γ-magnesium orthogermanate by r²SCAN (remark: without LO-TO splitting) -> ω_max(Γ) 771 cm⁻¹; vs measured: highest zone-centre phonon = 777 cm⁻¹ (powder, Raman)
AgBr3Pb [P1] by GGA-PBEsol -> density 5.188 g/cc, average distance from each atom to its closest neighbor 2.757 Å, mean nearest-neighbour (NN) distance of lead for a coordination number of 6 3.018 Å
AgAlCaMgS4 [I-4] by TPSSh -> calculated band-gap energy 3.08 eV
BaPd2Si [R-3m], lattice fixed to that of BaPd2Ga by WC -> electronic density of states near the Fermi level (within about 0.2 eV) 0.606 states/eV per atom, avg. Fermi velocity vF 5.497 10⁵ m/s
CaBe3 [P63/mmc] by GGA-PBEsol -> bulk modulus K 55 GPa
Ge4P4Ru [P1], -1.5% biaxial strain parallel to (001) by PET-MAD-S 1.6 (machine-learned potential) -> strain energy 4.992 meV atom⁻¹, mean in-plane stress σ∥ (positive = tensile) -2.971 GPa
CdI2-type vanadium ditelluride by r2SCAN+D3(BJ)+SOC -> electronic density of states near the Fermi level (within about 0.2 eV) 0.738 states/eV per atom, largest local spin magnetic moment μ_spin 1.603 Bohr magnetons, max. abs. orbital moment on a single atom 0.048 Bohr magnetons
Li2SSe2Sn [Imm2] by MS0 -> formation energy per atom -0.92 eV atom⁻¹
CsMnO4Rb2 [I-4], lattice fixed to that of CsRb2ReO4 by GGA-PBEsol (remark: without LO-TO splitting) -> ω_max(Γ) 790 cm⁻¹
Bi5Ga3In2 [I-4m2], +1.6% biaxial strain parallel to (100) by HSE12 -> calculated band-gap energy 0.00 eV
AlCa3N3 [P4/mmm], +2% axial strain along [001] at fixed cross-section by r²SCAN -> average distance from each atom to its closest neighbor 2.111 Å, smallest first-neighbour distance of nitrogen 1.753 Å, distance from N to its farthest first-shell neighbor 2.508 Å
NbIr2Cu [I4/mmm] by optB88-vdW -> electronic density of states near the Fermi level (within about 0.2 eV) 0.564 states/eV per atom, avg. Fermi velocity vF 5.128 10⁵ m/s